{"formula": "orthorhombic Fe2Co3Pt", "sg": "Cmmm", "xc": "DFT-PBEsol", "magnetic moment [μB per atom]": 1.8}
{"formula": "tetragonal CrNbF6", "sg": "I4/mmm", "case": "+4.5% biaxial (001) strain at constant perpendicular cell length", "xc": "DFT-PBE", "magnetic moment [μB per atom]": 0.4}
{"formula": "rhombohedral Mn3Cu3O8", "sg": "R-3m", "xc": "PBE+U", "magnetic moment [μB per atom]": 0.8}
{"formula": "monoclinic VPtS4", "sg": "P2/m", "xc": "rev-vdW-DF2", "magnetic moment [μB per atom]": 0.2}
{"formula": "rhombohedral Mn2Te3", "sg": "R-3c", "case": "(0001) biaxial strain, ε = -1.6%", "xc": "WC", "magnetic moment [μB per atom]": 0.0}
{"formula": "monoclinic Mn2NiNb2O8", "sg": "C2/c", "xc": "DFT (r2SCAN)", "magnetic moment [μB per atom]": 0.0}
{"formula": "orthorhombic FePtPdNi", "sg": "Pmmm", "case": "+2.4% biaxial (010) strain at constant perpendicular cell length", "xc": "DFT-PBE", "magnetic moment [μB per atom]": 1.2}
{"formula": "L10 NiFe", "case": "(001) biaxial strain, ε = -1%", "experimental value": "unstrained Fe0.5Ni0.5 (alloy, Fm-3m): saturation moment per atom = 1.65 μB (magnetisation)", "xc": "DFT-PBE", "magnetic moment [μB per atom]": 1.6}
{"formula": "triclinic NaLiFeF5", "sg": "P-1", "xc": "DFT (r2SCAN)", "magnetic moment [μB per atom]": 0.0}
{"formula": "hexagonal Pd2Co2GeSi", "sg": "P-6m2", "xc": "BLYP", "remark": "not the ground state; doubtful", "magnetic moment [μB per atom]": 0.2}
{"formula": "orthorhombic Fe2PtPd", "sg": "Pmmm", "case": "in the unit cell of Fe2PtNi", "xc": "DFT-PBE", "magnetic moment [μB per atom]": 1.6}
{"formula": "Co4Al3Fe", "sg": "Im-3m", "xc": "DFT (r2SCAN)", "magnetic moment [μB per atom]": 0.6}
{"formula": "SrNi3Si4O12", "sg": "C2", "xc": "DFT (r2SCAN)", "magnetic moment [μB per atom]": 0.3}
{"formula": "trigonal ordered Hf0.5Ti0.5Cl3", "sg": "P312", "case": "pressure: 3 GPa", "xc": "DFT (LDA)", "magnetic moment [μB per atom]": 0.2}
{"formula": "tetragonal Sr2ZrRuO6", "sg": "I4/m", "xc": "AM05", "magnetic moment [μB per atom]": 0.2}
{"formula": "orthorhombic CuHgMnO4", "sg": "Cmcm", "xc": "PBE+U", "magnetic moment [μB per atom]": 0.3}